Calculated properties

formula, symmetry, functional, remark, result, experimental value
PbGd2Si2S8, Cc, r2SCAN, -, "electrons per atom (filled shells, Si 3p) 2.2; electrons per atom (filled shells, S 3p) 4.7; band centre from the valence band top (filled shells, S 3p) -2.21 eV", -
La₃Ni₂In₃, P6̄2m, r2SCAN, -, reflectance (450 nm) 51 %; reflectance (550 nm) 55 %; reflectance (633 nm) 57 %; reflectance (650 nm) 58 %, -
YNi₅Ge₃, Pnma, r2SCAN, -, nearest neighbours (Ni–Ge) 2.30 Å; nearest neighbours (Y–Ge) 2.95 Å, -
Rb2SnTe5, I4/mcm, r²SCAN+rVV10 shifted to the HSE06 gap, -, refractive index at 589 nm (across c) 2.60; refractive index at 589 nm (along c) 3.24, -
NpSi2, I41/amd, r2SCAN, -, absorption of a small sphere in water (400 to 700 nm) 15 μm²/μm³; absorption of a small sphere in water (700 to 1350 nm) 4.5 μm²/μm³, -
C₅H₈N₂O, P1̄, r²SCAN+rVV10, -, elastic constant (C24) -4.5 GPa; elastic constant (C25) 1.5 GPa; elastic constant (C26) 1.3 GPa; elastic constant (C34) -7.9 GPa; elastic constant (C35) 5.6 GPa; elastic constant (C36) 1.4 GPa, -
Sr₂Au₃Ga₄Si, P4̄m2, r2SCAN, -, "electrons per atom (filled shells, Si 3p) 2.9; band centre from the Fermi level (filled shells, Si 3p) -3.57 eV", -
Ta4Nb5Rh, P4/mmm, r2SCAN, -, colour CIELAB (L*) 82; colour CIELAB (a*) 2; colour CIELAB (b*) 10; colour CIELAB (C*) 10, -
PbSe₂O₅, P2₁/c, r2SCAN, -, mean Bader charge (Pb) 1.54 e; mean Bader charge (Se) 2.05 e; mean Bader charge (O) -1.13 e, -
Sr₄InBi, Pmmn, r2SCAN, -, interband ε2 (0.5 eV) 14; interband ε2 (0.75 eV) 15; interband ε2 (1 eV) 18; interband ε2 (1.25 eV) 21; interband ε2 (1.5 eV) 20; interband ε2 (2 eV) 13, -
K3Au3As2, R-3m, HSE06, -, calculated least direct gap 1.39 eV; calculated band gap with spin-orbit coupling 1.13 eV; calculated least direct gap with spin-orbit coupling 1.13 eV, -
ScHf2Zr3N6, C2/m, r2SCAN, -, shear modulus 167 GPa; Young's modulus 413 GPa; Poisson ratio 0.24; density 8.93 g/cm³; hydrostatic bulk modulus 261 GPa; universal anisotropy index 0.24, -
CaMg₃Ag₂, P6₃/mmc, r2SCAN, -, width of hyperbolic range 0.00 eV; mean interband ε2 from 800 to 2500 nm 29, -
SnTe₂, P2₁/m, r²SCAN+rVV10, -, shear modulus 15.3 GPa; Young's modulus 38.1 GPa; Poisson ratio 0.24; density 6.42 g/cm³; hydrostatic bulk modulus 18.1 GPa; universal anisotropy index 4.3, -
HfRuPdGa, I4̄m2, r2SCAN, -, quadrupole coupling size (Ru) 28.1 MHz; highest NQR line (Ru) 8.44 MHz; field gradient Vzz (Pd) 3.34 ×10²¹ V/m²; field gradient's asymmetry (Pd) 0.00; quadrupole coupling size (Pd) 53.4 MHz; highest NQR line (Pd) 16.0 MHz, -
CsRbGa₂H₈, R3̄m, r2SCAN, -, field gradient Vzz (Cs) -2.14 ×10²¹ V/m²; field gradient's asymmetry (Cs) 0.00; quadrupole coupling size (Cs) 0.177 MHz; highest NQR line (Cs) 0.038 MHz; field gradient Vzz (Rb) 2.34 ×10²¹ V/m²; field gradient's asymmetry (Rb) 0.00, -
CaMgSi, P2₁/m, r2SCAN, -, mean electron mass 0.24 electron masses, -
CsSnSb, P6₃mc, r²SCAN+rVV10, -, bulk modulus 25 GPa, -
In₇Ga₂Sn₂, C2/m, r2SCAN, elastically unstable, density 7.00 g/cm³, -
Sc₂Se₂S, C2/m, r2SCAN, -, nearest neighbours (Sc–S) 2.56 Å; nearest neighbours (Sc–Se) 2.67 Å, -
MnFe₂F₈, I4̄2m, r²SCAN+U, -, nearest neighbours (Fe–F) 1.88 Å; nearest neighbours (Mn–F) 2.05 Å, -
BaMg₉Al₂, I4₁/amd, r2SCAN, -, absorption of a small sphere in water (400 to 700 nm) 9.4 μm²/μm³; absorption of a small sphere in water (700 to 1350 nm) 2.6 μm²/μm³, -
MgRhPdAl, F-43m, r2SCAN, -, unscreened plasma energy of free electrons 5.74 eV; lowest plasmon 17.24 eV; plasmonic quality −ε1/ε2 at 633 nm 0.40; sunlight absorbed by an opaque piece 39 %; daylight through a 10 nm film 37 %; mean interband ε2 from 800 to 2500 nm 23, -
FeN₂Se₂, C2/m, r²SCAN+rVV10, -, density 4.05 g/cm³, -
Ag2VO2(PO4), C2/m, HSE06, -, calculated least direct gap 3.34 eV; calculated band gap with spin-orbit coupling 3.22 eV, -
Hf₂Ta₄C₃As₃, C2/c, r2SCAN, -, "band centre from the Fermi level (filled shells, As 4s) -12.01 eV; electrons per atom (filled shells, As 4p) 3.7; band centre from the Fermi level (filled shells, As 4p) -4.02 eV", -
Rb₂MoI₅Br, Fmm2, r²SCAN+U+rVV10, -, energy above hull 56 meV/atom; density 4.68 g/cm³; formation energy with spin-orbit coupling -0.997 eV/atom, -
Sr₂LaSe₃, P3̄m1, r²SCAN+rVV10, -, mean Bader charge (Sr) 1.46 e; mean Bader charge (La) 1.62 e; mean Bader charge (Se) -1.52 e, -
Cs₃LaNp₂Se₆, C2/m, r²SCAN+rVV10, -, energy of formation -1.90 eV per atom, -
CoRe2O8, P-3m1, r²SCAN+U+rVV10, -, net moment 0.27 μB per atom, "saturation moment per atom = 0.1818 μB (powder, 2 K, VSM M-H curve to 9 T)"
C₅H₁₀Cl₂CuN₄, P1̄, r²SCAN+rVV10 shifted to the HSE06 gap, -, refractive index at long wavelengths 1.66; electronic permittivity 2.76; refractive index at 589 nm 1.69; birefringence at long wavelengths 0.202; birefringence at 589 nm 0.227; Abbe number 33, -
NiPt2Cu5, Pbam, r2SCAN, -, states at the Fermi level 0.49 per eV per atom, -